Calculated properties

silicon phosphide (R-3m, No. 166) by HSEsol → theoretical band gap 0.96 eV [measured: SiP (Cmc21): band gap = 1.71 eV]
IrAg3 (Cmmm) by r2SCAN → theoretical band gap 0.00 eV
delafossite CuGaO2 (R-3m), +1% biaxial strain in the (10-10) plane by LDA → theoretical band gap 1.04 eV [measured: unstrained CuGaO2 (R-3m): band gap = 2.55 eV (powder, optical absorption)]
AlAg (P4mm, No. 99) by HSE06 → theoretical band gap 0.00 eV
monoclinic aluminium niobate (C2/m, No. 12) by HSE06 → theoretical band gap 5.12 eV
ordered Cd0.5Zn0.5Ga2O4 (R3m, No. 160) by LDA (VWN) → theoretical band gap 0.90 eV
famatinite Cu3SbS4 by HISS (remark: doubtful) → theoretical band gap 0.86 eV [measured: band gap = 0.74 eV (famatinite, 298 K)]
CuRuHf2 (Fm-3m, No. 225), +0.8% uniaxial strain parallel to [110] by HSE06 → theoretical band gap 0.00 eV
ordered CaAl0.75Ga0.25AsO (P1, No. 1) by DD-r2SCANH+SOC → theoretical band gap 3.31 eV
tetragonal strontium hafnate (I4/mcm, No. 140) by WC → theoretical band gap 4.07 eV [measured: SrHfO3 (cubic perovskite, Pm-3m): band gap = 6.1 eV]
germanium carbide (P-6m2, No. 187), (0001) in-plane biaxial strain of -3%, no out-of-plane cell relaxation by HSE06 → theoretical band gap 1.06 eV
Al2ZnCuLa (I-4m2, No. 119) by BLYP → theoretical band gap 0.00 eV
TaScSr2O6 (P4/mmm, No. 123) by r2SCAN+D3(BJ)-ATM → theoretical band gap 3.40 eV
ordered Zn0.5Cd0.5Se (P3m1, No. 156), (2,2) superlattice by HSE06 → theoretical band gap 1.74 eV [measured: Zn0.5Cd0.5Se (alloy, F-43m): band gap = 2.1 eV (experimental value quoted from Adachi's 2009 compilation)]
Hf2ZrAl3 (Cmmm) by OFR2 → theoretical band gap 0.00 eV
GaAlCdSe2Te2 (C2, No. 5) by r2SCAN50+SOC → theoretical band gap 4.37 eV
Rh2AuTi3 (P4/mmm, No. 123) by HISS → theoretical band gap 0.00 eV
ordered HfSi0.75Ge0.25 (Pmm2, No. 25) by r2SCAN → theoretical band gap 0.00 eV
La3YIn4S12 (Pm) by r2SCAN → theoretical band gap 1.97 eV
ordered Sc0.5Ga0.5N (P-3m1, No. 164) by HSE06 → theoretical band gap 1.59 eV
AlMoV4 (P4/mmm, No. 123), under 6 GPa by HISS → theoretical band gap 0.00 eV
ordered Ba0.5Sr0.5SnN2 (I-4, No. 82), +1% uniaxial strain parallel to [110] by HSE06 → theoretical band gap 2.26 eV
GaNaS2 (P-3m1, No. 164) by RS-DDH → theoretical band gap 2.69 eV
CrRbS2 (R3m, No. 160) by HSE06 → theoretical band gap 2.49 eV